First-principles data

Formula  Symmetry  Case  experiment  Method  Remark  Average volume per atom [Å^3/atom]
wurtzite CGe  P6_3mc  external pressure of 3 GPa  -  PBEsol  -  11.7
Au2CaIn  Fm-3m  -  -  r2SCAN  -  21.3
tetragonal PtS  -  -0.75% (001) biaxial strain  unstrained PtS (P42/mmc): volume = 18.36 Å³/atom (diffraction)  r2SCAN  -  18.5
AlCr2CuTe6  R3  -  -  PBEsol  -  23.6
GeO8TiZr2  I-4  -  -  WC  -  10.6
Ru2GeSi  P21/m  -  -  PET-OMat-S (machine-learned potential)  -  14.3
Ni4Si4SrZr  P4mm  -  -  SevenNet-l3i5 (machine-learned potential)  -  14.8
AsFeS  P2_1/c  -1.5% (001) biaxial strain  unstrained AsFeS (P21/c): volume = 14.62 Å³/atom (diffraction)  PBEsol  -  13.5
Ca2Se3Sn2Te3  Cm  -  -  PBEsol  -  29.5
orthorhombic KNbO3  -  -  volume = 12.94 Å³/atom (diffraction)  PW91  -  13.4
Al2Ni3O8Ti  Pmc2_1  -  -  PBE+U  -  10.5
CdNaP  P6_3mc  -  -  PBE+D3(BJ)  -  24.3
AlO3Ti  P3m1  -  -  PBE+D3(BJ)  -  10.7
MoSSe  Cm  +0.5% (100) biaxial strain  -  PBE+D3(BJ)  -  18.7
AlNbO6Pb2  P4/mmm  -  -  PBEsol  -  12.2
Ba2FeO6Ta  P4/mmm  uniaxially strained by -4.5% along [110]  -  r2SCAN  not the ground state  13.3
TiSiO4  Cmmm  +2% biaxial strain in the (001) plane  -  rigid-ion Morse (force field)  -  9.6
C40 NbSi2  P6422  -1.5% uniaxial strain along [1-100]  unstrained NbSi2 (P6222): volume = 14.60 Å³/atom (diffraction)  PET-OMat-S (machine-learned potential)  -  14.7
SSeZn2  P3m1  -  -  LDA  -  21.2
C7GeSi6Sn2  P3m1  -  -  PBE  -  13.0
CdMgO6Zn4  P3m1  uniaxially strained by +1.5% along [1-100]  -  PBEsol  -  12.6
CrMoNi2  P4/mmm  +2.4% (001) biaxial strain  -  PBE  doubtful  12.5
alpha-GaLiO2  -  -  GaLiO2 (Pna21): volume = 10.75 Å³/atom (diffraction)  PBEsol  -  8.8
Al2C2Mo3Ti  P3m1  uniaxially strained by +2% along [0001]  -  LDA  -  13.0